| Formula | Symmetry | System | Functional | Remark | Result | experimental value |
|---|---|---|---|---|---|---|
| gamma-Ge3N4 | Fd-3m | on the r2SCAN structure | DD-RSH-CAM with spin-orbit coupling | - | calculated min. direct gap 3.86 eV | - |
| colquiriite-type LiSrAlF6 | - | - | r2SCAN0 | - | calculated band gap Eg 11.08 eV | optical gap 10.4 eV (optical absorption edge) |
| cubic perovskite SrTiO3 | - | - | revPBE+D3 | - | modulus of elasticity in shear (isotropic) 115 GPa; orientation-averaged Young's modulus 282 GPa; polycrystalline Poisson's ratio ν 0.230; elastic stiffness constant C11 331 GPa; elastic stiffness constant C12 95.7 GPa; elastic stiffness constant C13 95.7 GPa | shear modulus 117 GPa (perovskite, isotropic aggregate), Young's modulus 267 GPa, Poisson's ratio 0.232 (bulk), C11 315.6 GPa (cubic, single crystal, 298 K), C12 102 GPa (single crystal) |
| Nb2CAs MAX phase | - | - | PBE+D3 | - | E_form -0.72 eV/atom | - |
| berthierite (FeSb2S4) | - | - | rVV10 | - | average volume per atom 20.8 A^3/atom | volume 21.77 Å³/atom (diffraction) |
| vanadium carbide V2C | Pbcn | - | r2SCANh | - | Debye characteristic temperature 720 K | V2C (phase not stated): Debye temperature 490 K (calorimetric, low-temperature specific heat) |
| InF3 | R-3c | - | r2SCAN+D3 | - | E_form -2.81 eV/atom | formation enthalpy -1189.9 kJ/mol (298 K) |
| skutterudite CeOs4P12 | - | - | r2SCAN | - | E_form -0.71 eV/atom | - |
| ScRh3 | Pm-3m | - | r2SCAN0 | - | magnetic moment 0.00 μB per atom | - |
| antifluorite Na2Se | Fm-3m | - | vdW-DF2 | - | average volume per atom 27.2 A^3/atom | volume 26.31 Å³/atom (diffraction) |
| beta-Ga2Se3 | Cc | - | optB86b-vdW | - | E_form -0.56 eV/atom | Ga2Se3 (phase not stated): formation enthalpy -406 kJ/mol |
| layered LiVO2 | R-3m | - | MS2 | in its own antiferromagnetic order | magnetic moment 0.00 μB per atom | - |
| pyrite-type RhSe2 | Pa-3 | - | revTPSS | - | spin moment per Rh atom 0.00 μ_B | - |
| Fe2MnSi | Fm-3m | - | PBE+D3 | in its own antiferromagnetic order | magnetic moment 0.00 μB per atom | saturation moment per atom 0.55 μB (polycrystal, 3 K, vibrating sample magnetometry) |
| alpha-Bi2Te3 | - | - | AM05 | it relaxed far from the starting structure; without LO-TO splitting | highest optical phonon frequency at Γ 145 1/cm | highest zone-centre phonon 134 cm⁻¹ (tetradymite, Raman spectroscopy) |
| magnesium iron oxide MgFe2O4 | Imma | - | r2SCAN | - | E_form -2.07 eV/atom | MgFe2O4 (Fd-3m): formation enthalpy -341.4 kcal/mol, or -2.115 eV/atom (298 K) |